PET-MAD-S 1.6 (machine-learned potential) gives rhombohedral ordered Hg0.8Zn0.2S [R3m] a VRH shear modulus G of 15.44 GPa, a Hill-averaged Young's modulus of 42.50 GPa, an elastic constant C11 of 77.73 GPa, an elastic constant C12 of 44.87 GPa, an elastic constant C13 of 42.55 GPa and an elastic constant C33 of 101.0 GPa. DFT-PBEsol predicts that monoclinic SrC2N2Se2 [C2/c] (uniaxial strain ∥ [001]: -3.6%) (remark: doubtful) has a hole eff. mass (directional harmonic avg.) of 2.006 m_e. AM05 gives tetragonal SrRuO3 [I4/mcm] a magnetic moment of 0.3 Bohr magnetons per atom. Measurements on SrRuO3 (perovskite) find a saturation moment per atom of 0.32 μB (approximate, ground state). SCAN predicts that Ba2ZrTiO6 [Fm-3m] (+1.5% biaxial strain in the (001) plane, other dimensions held) (remark: doubtful) has a hole eff. mass (directional harmonic avg.) of 1.278 m_e. MEAM (force field) predicts that B2 CuPd [Pm-3m] (+1% biaxial strain in the (001) plane) (remark: without LO-TO splitting) has a highest Γ-point phonon frequency of 177 cm^-1. PBE+D3(BJ) gives WTiSSe3 [P3m1] (-4.5% biaxial strain in the (0001) plane) a DOS within ~0.2 eV of E_F of 0.312 states/eV per atom, an E_strain of 50.45 meV atom⁻¹ and a mean biaxial stress (tension positive) of -9.171 GPa. DFT-PBEsol predicts that tetragonal MoGeSi [I4mm] ((110) biaxial strain, ε = -2.4%) has an E_strain of 27.77 meV atom⁻¹ and a mean biaxial stress (tension positive) of -13.86 GPa. PET-OMat-S (machine-learned potential) predicts that RhCo6Ni5 [P3m1] has an elastic constant C44 of 73.07 GPa. r2SCAN+rVV10 predicts that hexagonal ordered PdTe0.5Se0.5 [P-6m2] has a theoretical electronic band gap of 0.0 eV. DFT-PBE gives monoclinic ordered HgSe0.25Te0.375S0.375 [Pm] a mean Hg-site bond distance (CN = 4) of 2.739 Å. DFT-PBEsol gives cubic NbN [Fm-3m] (under 9 GPa pressure) an elastic constant C44 of 94.35 GPa, a Hill-averaged Poisson ratio of 0.312, a v_L (polycrystal) of 8.238 km s⁻¹, a transverse elastic wave velocity in the polycrystal of 4.309 km s⁻¹ and a Debye temperature from elastic wave velocities of 661.0 K. Experiment gives NbN (Fm-3m) at ambient pressure a C44 of 117 GPa (295 K, neutron scattering), a Poisson's ratio of 0.26 (sound velocity) and a Debye temperature of 363 K (calorimetric, heat capacity). Experiment gives NbN (hexagonal epsilon-NbN, P63/mmc) at ambient pressure a longitudinal speed of sound of 8.77 km/s (ceramic, 300 K, ultrasonic interferometry) and a transverse speed of sound of 4.91 km/s (ceramic, 300 K, ultrasonic interferometry). DFT (r2SCAN) gives Cd5ZnS3Se3 [P3m1] (-1% biaxial strain in the (0001) plane) an out-of-plane strain ε_⊥ for the (0001) orientation of 0.860 %.